At the rVV10 level, monoclinic C10H16N4O4 [P2_1/c] (1 GPa) shows a cell volume per atom of 8.8 Å3/atom. Experiment gives C10H16N4O4 (P21/c) at ambient pressure a volume of 9.21 Å³/atom (150 K, diffraction).
According to mBEEF, trigonal ordered Sc0.5Ga0.5Y3N4 [P3m1] has a hole eff. mass (directional harmonic avg.) of 0.355 m_0 and a median photon energy of the optical transitions of 6.081 eV.
At the vdW-DF2 level, orthorhombic GeS [Pnma] (+3.6% shear strain between [100] and [010]) shows an electron effective mass m* of 0.43 m_0.
According to DFT (r2SCAN), Sc2O3 [Pbca] has a calculated energy gap of 4.43 eV. Experimentally, Sc2O3 (Ia-3) has a band gap of 5.7 eV.
At the DFT (PBEsol) level, hexagonal titanium aluminum carbide Ti5AlC2 [P-6m2] shows a cell volume per atom of 13.7 Å3/atom.
At the SCAN0 level, rhombohedral rubidium chromium selenide RbCrSe2 [R-3m] (ferromagnetic alignment) shows a calculated energy gap of 2.60 eV.
At the hybrid DFT (HSE06) level, rhombohedral CaGeSe2O8 [R-3m] shows a calculated energy gap of 3.20 eV.
At the r2SCAN-L level, orthorhombic ordered ZrW0.5Mo0.5S4 [Pmm2] shows an average DOS within approximately ±0.4 eV of the Fermi level of 0.546 states/eV per atom.
At the BEEF-vdW level, tetragonal palladium aluminum germanide Pd7AlGe2 [I4/mmm] shows a cell volume per atom of 16.4 Å3/atom.
According to rev-vdW-DF2, Ru3Ni3Ge2Si2 [Cm] (+1% biaxial strain in the (010) plane) has an average DOS within approximately ±0.2 eV of the Fermi level of 0.722 states/eV per atom.
According to DFT (r2SCAN), Ba2Au6Tl5Pb [Pm] has a formation energy from the elements of -0.39 eV per atom.
According to PET-OMAD-S (machine-learned potential), monoclinic tin germanide Sn7Ge5 [Cm] has a frequency of the lowest Γ-point optical mode (negative values denote imaginary frequencies) of 24.21 cm-1.
At the DFT (r2SCAN) level, orthorhombic intermetallic YZn2AlGa [Pmm2] shows an average DOS within approximately ±0.4 eV of the Fermi level of 0.226 states/eV per atom and a ΔE vs. Pma2 order of -2.082 meV/atom.
According to DFT (PBEsol), LaZn4Ga2 [Cmmm] (at 20 GPa) has a cell volume per atom of 14.9 Å3/atom.
At the vdW-DF2 level, rhombohedral ordered Cd0.2Hg0.6Mg0.2Te [R3m] shows a calculated energy gap of 0.00 eV.
At the DFT (r2SCAN) level, trigonal niobium carbide Nb2C [P-3m1] (biaxially strained by +2% in the (11-20) plane) shows a cell parameter a of 3.171 angstrom, a c of 5.082 angstrom, a theoretical density of 7.544 g/cm^3, a nearest-neighbor distance averaged over all atoms of 2.198 angstrom, a shortest Nb nearest-neighbour distance of 2.198 angstrom and a largest Nb–ligand distance in the first coordination shell of 2.238 angstrom. Experiment gives unstrained Nb2C (Mo2C type, P-3m1) a density of 7.85 g/cm³ (x-ray). Experiment gives unstrained Nb2C (Mo2C type, pseudohexagonal, P-3m1) a = 3.128, c = 4.974 Å.